Calculated properties

alpha-bismuth triborate by DFT (PBE) => computed bandgap energy 3.96 eV; vs experiment: band gap = 4.55 eV (single crystal)
MoReTe4 in P-6m2 by rev-vdW-DF2 => mean atomic volume 25.5 Å³ per atom
2H-WSSe by optB88-vdW => mean atomic volume 19.7 Å³ per atom
orthorhombic tridymite (SiO2) in C2221 by DFT (PBEsol) => electron effective mass m* 0.55 m_e; vs experiment: SiO2 (amorphous): electron mass = 0.5 m_e (film, tunnelling effective mass, thermally grown thin oxide, Fowler-Nordheim tunnelling)
AlN in P63/mmc, started as NiAs type by DFT (r2SCAN) => Hill shear modulus 194.5 GPa, Young's modulus E in the Hill approximation 467.7 GPa, energy difference ΔE with respect to the zincblende phase 330.9 meV per atom, isotropic Poisson ratio (VRH) 0.202, longitudinal wave speed c_L in a polycrystal 11.38 km s⁻¹; vs experiment: AlN (P63mc): shear modulus = 131 GPa, Poisson's ratio = 0.245 (ceramic, hot pressed, nearly 100% dense), longitudinal speed of sound = 10.7 km/s (ceramic, density 3.23 g/cm3); AlN (hexagonal, P63mc): Young's modulus = 308 GPa (ceramic)
half-Heusler HfPdSn by DFT (LDA) => electron effective mass m* 0.50 m_e
FePtNi in P3m1, under biaxial strain of -1% in the (0001) plane by DFT (PBE) => net spin moment 1.23 μ_B/atom
Si2CO6 in C2 by DFT (r2SCAN) => mean atomic volume 10.2 Å³ per atom